Relaxed structures from a DFT study of Pd on W's site in WSe2 (P63/mmc)

They can include metastable forms and reference structures, such as a clean host or a free molecule. Learned potentials proposed many of the starting structures, and made any amorphous part.

A periodic cell (PdSe36W17, net moment 2 μB), relaxed in DD-RSH-CAM:
54
Lattice="9.9001 0 0 4.95 8.5737 0 0 0 13.1509" pbc="T T T"
Se 9.878 3.973 1.499
Se 4.962 0.927 1.589
Se 3.305 3.819 1.62
Se 6.584 3.832 1.617
Se 8.263 6.714 1.572
Se 11.559 6.712 1.591
Se 1.712 0.964 1.697
Se 8.228 1.018 1.716
Se 4.956 6.732 1.665
W 8.229 4.832 3.224
W 11.532 4.804 3.212
W 3.389 1.902 3.297
W 6.505 1.928 3.3
W 4.943 4.789 3.278
W 6.7 7.604 3.312
W 9.904 7.605 3.273
W 13.13 7.623 3.31
Pd 9.911 1.36 3.441
Se 9.874 3.751 4.8
Se 3.272 3.836 4.903
Se 6.609 3.854 4.916
Se 11.518 6.621 4.944
Se 4.957 6.694 4.939
Se 1.811 0.887 5.001
Se 4.96 0.91 4.994
Se 8.119 0.93 4.996
Se 8.301 6.635 4.969
Se 3.301 1.917 8.208
Se 6.598 1.917 8.207
Se 9.9 1.917 8.202
Se 4.947 4.774 8.204
Se 8.251 4.77 8.203
Se 11.546 4.77 8.204
Se 6.599 7.628 8.206
Se 9.9 7.629 8.209
Se 13.198 7.629 8.204
W 1.653 0.968 9.858
W 4.955 0.967 9.861
W 8.257 0.968 9.857
W 3.303 3.827 9.86
W 6.604 3.828 9.859
W 9.904 3.826 9.862
W 4.953 6.684 9.86
W 8.253 6.679 9.86
W 11.556 6.679 9.86
Se 3.297 1.914 11.514
Se 6.602 1.915 11.513
Se 9.899 1.914 11.515
Se 4.948 4.775 11.515
Se 8.248 4.771 11.516
Se 11.548 4.772 11.518
Se 6.598 7.631 11.513
Se 9.9 7.628 11.512
Se 13.199 7.633 11.514

A periodic cell (PdSe36W17, charge -1, net moment 3 μB), relaxed in DD-RSH-CAM:
54
Lattice="9.9001 0 0 4.95 8.5737 0 0 0 13.1509" pbc="T T T"
Se 4.966 0.93 1.57
Se 3.275 3.81 1.649
Se 6.609 3.829 1.643
Se 9.89 3.938 1.562
Se 8.27 6.71 1.586
Se 11.547 6.721 1.582
Se 1.726 0.944 1.661
Se 8.202 0.988 1.671
Se 4.952 6.693 1.653
W 3.395 1.864 3.29
W 6.505 1.903 3.292
W 4.941 4.776 3.282
W 8.266 4.852 3.257
W 11.511 4.861 3.25
W 6.678 7.581 3.298
W 9.909 7.63 3.279
W 13.135 7.596 3.298
Pd 9.904 1.326 3.358
Se 3.259 3.819 4.898
Se 6.621 3.839 4.91
Se 9.888 3.831 4.866
Se 4.952 6.676 4.933
Se 1.777 0.907 4.973
Se 4.965 0.922 5.005
Se 8.151 0.946 4.966
Se 8.288 6.674 4.971
Se 11.527 6.676 4.972
Se 3.3 1.917 8.205
Se 6.6 1.917 8.206
Se 9.9 1.919 8.202
Se 4.948 4.774 8.202
Se 8.251 4.771 8.2
Se 11.545 4.772 8.2
Se 6.598 7.629 8.205
Se 9.899 7.63 8.208
Se 13.199 7.631 8.203
W 1.653 0.969 9.859
W 4.955 0.969 9.861
W 8.257 0.969 9.859
W 3.302 3.828 9.859
W 6.604 3.829 9.859
W 9.904 3.828 9.861
W 4.953 6.682 9.86
W 8.253 6.679 9.86
W 11.556 6.68 9.86
Se 3.298 1.916 11.515
Se 6.602 1.916 11.515
Se 9.9 1.917 11.517
Se 4.948 4.774 11.517
Se 8.249 4.772 11.519
Se 11.548 4.773 11.52
Se 6.598 7.631 11.514
Se 9.9 7.629 11.512
Se 13.2 7.632 11.515

A periodic cell (PdSe36W17, charge -1, net moment 1 μB), relaxed in DD-RSH-CAM with forces of up to 0.12 eV/Å left:
54
Lattice="9.9001 0 0 4.95 8.5737 0 0 0 13.1509" pbc="T T T"
Se 4.972 0.913 1.542
Se 3.279 3.819 1.648
Se 6.571 3.847 1.614
Se 9.871 3.908 1.572
Se 8.283 6.683 1.582
Se 11.542 6.682 1.6
Se 1.773 0.943 1.672
Se 8.188 1.01 1.702
Se 4.957 6.73 1.665
Pd 9.93 1.323 3.348
W 3.455 1.888 3.292
W 6.45 1.949 3.292
W 4.938 4.785 3.28
W 8.185 4.818 3.252
W 11.521 4.82 3.26
W 6.73 7.598 3.298
W 9.909 7.617 3.28
W 13.113 7.624 3.294
Se 8.141 0.974 4.925
Se 3.27 3.829 4.908
Se 9.879 3.815 4.878
Se 6.587 3.857 4.933
Se 4.955 6.712 4.919
Se 1.82 0.904 4.959
Se 4.97 0.903 5.034
Se 8.303 6.639 4.973
Se 11.528 6.65 4.956
Se 3.301 1.918 8.207
Se 6.599 1.919 8.207
Se 9.899 1.918 8.201
Se 4.947 4.777 8.203
Se 8.25 4.771 8.202
Se 11.546 4.771 8.2
Se 6.598 7.629 8.205
Se 9.9 7.63 8.209
Se 13.198 7.631 8.204
W 1.653 0.969 9.858
W 4.954 0.968 9.862
W 8.256 0.969 9.858
W 3.302 3.828 9.859
W 6.603 3.829 9.86
W 9.903 3.827 9.861
W 4.952 6.684 9.859
W 8.252 6.679 9.859
W 11.556 6.678 9.86
Se 3.297 1.916 11.514
Se 6.602 1.916 11.514
Se 9.899 1.916 11.516
Se 4.947 4.776 11.516
Se 8.249 4.771 11.518
Se 11.547 4.771 11.519
Se 6.598 7.631 11.513
Se 9.9 7.627 11.511
Se 13.198 7.632 11.515
